Computed values

PtTe2 [P-3m1] / PBE+D3(BJ) / lattice constant a: 4.054 Å / lattice constant c: 5.073 Å / density: 10.36 g/cm³ / mean distance to the nearest neighbour: 2.705 Å / shortest distance from Te to its first shell of neighbours: 2.705 Å / longest distance from Te to its first shell of neighbours: 2.705 Å [measured: a = 4.02, c = 5.21 Å (CdI2 type (C6)), density = 10.16 g/cm³ (moncheite)]
Sn3SSe5 [P3m1, trigonal] / PBE+D3(BJ) / lattice constant a: 3.812 Å / lattice constant c: 17.92 Å / density: 5.764 g/cm³ / mean distance to the nearest neighbour: 2.702 Å / shortest distance from Se to its first shell of neighbours: 2.718 Å / longest distance from Se to its first shell of neighbours: 2.724 Å
NbCoO4 [C2/m, monoclinic] / PBE+U / lattice constant a: 12.24 Å / lattice constant b: 3.841 Å / lattice constant c: 6.542 Å / β of the conventional cell: 107.9 ° [measured: a = 12.129, b = 3.749, c = 6.512 Å (on the paper's own axes)]
In6AsSb5 [P3m1, trigonal], +2% biaxial strain in the (0001) plane / r2SCAN meta-GGA / lattice constant a: 4.680 Å / lattice constant c: 22.18 Å / density: 5.418 g/cm³ / mean distance to the nearest neighbour: 2.806 Å / shortest distance from Sb to its first shell of neighbours: 2.837 Å / longest distance from Sb to its first shell of neighbours: 2.856 Å